First-principles data

Calculations on Al2 Cu4 Pd1 (space group R-3m) with DFT-PBEsol yield a volume of 12.6 Å3/atom.

With DFT (r2SCAN), we obtain for C1 N4 Sc1 Ti4 (space group R-3m) a volume of 9.9 Å3/atom.

With DFT-PBEsol, we obtain for Ge1 Hg2 Se1 (space group P-3m1) a volume of 23.8 Å3/atom.

Calculations on LuPt2Si2 (space group I4/mmm) with DFT (r2SCAN) yield a volume of 16.7 Å3/atom. Experimentally, it has a volume of 16.67 Å³/atom (diffraction).

With DFT (r2SCAN), we obtain for Li2 Tl5 Tm1 (space group P4/mmm) a volume of 23.4 Å3/atom.

With DFT (r2SCAN), we obtain for Cs2 F6 Na1 Sb1 (space group Fm-3m) a volume of 18.7 Å3/atom.

With rev-vdW-DF2, we obtain for F3 Kr1 Sc1 (space group Pm-3m) a volume of 14.8 Å3/atom.

With hybrid DFT (HSE06), we obtain for Be4 O7 Te1 (space group F-43m) a volume of 9.0 Å3/atom. When it is measured, the volume is 9.06 Å³/atom (diffraction).

With DFT (r2SCAN), we obtain for La4 Re1 Ru1 U1 (space group Cc) a volume of 28.8 Å3/atom.

With DFT (r2SCAN), we obtain for YAgO2 (space group R-3m) a volume of 16.5 Å3/atom.

With DFT (r2SCAN), we obtain for AcTc2Ru2Ge2 (space group Cmmm) a volume of 17.9 Å3/atom.

Calculations on ScAl3O3N2 (space group P63mc) with DFT (r2SCAN) yield a volume of 10.4 Å3/atom.

Calculations on LaB2C6 (space group P6/mmm) with DFT (r2SCAN) yield a volume of 12.1 Å3/atom.

With DFT (r2SCAN), we obtain for Cd1 Pb1 Y1 (space group I4/mmm) a volume of 26.4 Å3/atom.

Calculations on Rb2Ge2O5 (space group C2/c) with r²SCAN+rVV10 yield a volume of 17.5 Å3/atom.

Calculations on Si1 Tc1 (space group Pm-3m) with DFT (r2SCAN) yield a volume of 12.8 Å3/atom.

Calculations on Hg2 O8 S1 Te2 (space group C2/c) with hybrid DFT (HSE06) yield a volume of 21.0 Å3/atom.

With r²SCAN+rVV10, we obtain for CrP2H (space group R-3m) a volume of 13.1 Å3/atom.

With DFT (r2SCAN), we obtain for 1T-tantalum carbosulfide a volume of 16.6 Å3/atom.

Calculations on CsAg2TaSe4 (space group Ama2) (no spin) with r²SCAN+rVV10 yield a volume of 30.6 Å3/atom.

Calculations on C14 MoBe2 with DFT (r2SCAN) yield a volume of 10.4 Å3/atom.

Calculations on Br2 Ge3 Se2 (space group Cm) with r²SCAN+rVV10 yield a volume of 26.6 Å3/atom.

Calculations on MgAuIn (space group F-43m) with DFT (r2SCAN) yield a volume of 22.4 Å3/atom.

With DFT (r2SCAN), we obtain for Hf3 N4 Zr1 (space group Pm-3m) a volume of 11.7 Å3/atom.

With DFT (r2SCAN), we obtain for Br5 F1 Ga2 Sr1 (space group P212121) a volume of 30.6 Å3/atom.

Calculations on N1 Ti1 Zr1 (space group Imma) with DFT (r2SCAN) yield a volume of 14.5 Å3/atom.

Calculations on C2 Mg2 Th1 (space group P-3m1) with r²SCAN+rVV10 yield a volume of 15.7 Å3/atom.

With r²SCAN+rVV10, we obtain for PN2H (space group R3) a volume of 10.1 Å3/atom.

Calculations on La1 Pd2 Si1 (space group Pnma) with DFT (r2SCAN) yield a volume of 19.2 Å3/atom.

With r²SCAN+rVV10, we obtain for H1 Li3 Se1 (space group P63/mmc) a volume of 12.1 Å3/atom.

With DFT (r2SCAN), we obtain for Sr2ScO3Cl (space group I4mm) a volume of 18.0 Å3/atom.

With DFT-PBEsol, we obtain for Ga2 Mg1 N4 Zr1 (space group R3m) a volume of 12.0 Å3/atom.